## monoclinic LaMoO4 (C2/c)
DFT (r2SCAN) results
lattice constant a: 7.207 Å
lattice constant b: 11.57 Å
lattice constant c: 5.151 Å

## rhombohedral Al6Ge5 (R-3c)
DFT-PBEsol results
lattice constant a: 11.43 Å
lattice constant c: 11.64 Å

## orthorhombic Ta2Nb4As3P3 (Imm2)
DFT (r2SCAN) results
lattice constant a: 3.383 Å
lattice constant b: 3.396 Å
lattice constant c: 34.87 Å

## triclinic Sn4GeS4Se6 (P1), antimony on the tin site (Sb_Sn) (site 4 of 4), 1 out of 8
r2SCAN+D3(BJ) results
lattice constant a: 3.723 Å
lattice constant b: 8.876 Å
lattice constant c: 11.58 Å
mean distance from the doped site to its 6 nearest neighbours: 2.693 Å
change in volume per atom: 0.099 %

## RhCo6Pt (P4/mmm), Cu substituting for Pt, 1 in 4
DFT-PBEsol results
lattice constant a: 3.580 Å
lattice constant c: 7.135 Å
mean distance from the doped site to its 12 nearest neighbours: 2.496 Å
change in volume per atom: -1.099 %

## tetragonal Pd4AuZn5 (P4/mmm)
DFT (r2SCAN) results
lattice constant a: 2.898 Å
lattice constant c: 17.01 Å

## LaGe3 (R-3m)
DFT-PBEsol results
lattice constant a: 6.337 Å
lattice constant c: 21.77 Å
observed: a = 6.376, c = 22.272 Å (powder X-ray diffraction)

## monoclinic Sc4In2AlN7 (Cm)
DFT (r2SCAN) results
lattice constant a: 13.86 Å
lattice constant b: 3.183 Å
lattice constant c: 7.772 Å

## tetragonal La2AgCu3Al4 (P-4m2), gold on the silver site (Au_Ag), 1 out of 4
DFT (r2SCAN) results
lattice constant a: 4.306 Å
lattice constant c: 10.41 Å
mean distance from the doped site to its 4 nearest neighbours: 2.534 Å
change in volume per atom: -0.122 %

## Mg4Pt2GaGe, (11-20)-oriented slab, ~11 Å thick, indexed on the ordered crystal's axes
DFT-PBEsol results
lattice constant a: 7.558 Å
lattice constant b: 8.507 Å
mean distance to the nearest neighbour: 2.624 Å
height between the outermost atoms: 9.084 Å

## orthorhombic Ca2Ni3ZnSi4 (C222), platinum on the nickel site (Pt_Ni) (4-fold site), 1 out of 9
DFT (r2SCAN) results
lattice constant a: 5.654 Å
lattice constant b: 5.659 Å
lattice constant c: 9.752 Å
mean distance from the doped site to its 4 nearest neighbours: 2.502 Å
change in volume per atom: 1.062 %

## monoclinic ZrO2 (P21/c)
DFT (r2SCAN) results
lattice constant a: 5.154 Å
lattice constant b: 5.227 Å
lattice constant c: 5.330 Å
observed: a = 5.145, b = 5.208 Å (monoclinic (baddeleyite), on the paper's own axes)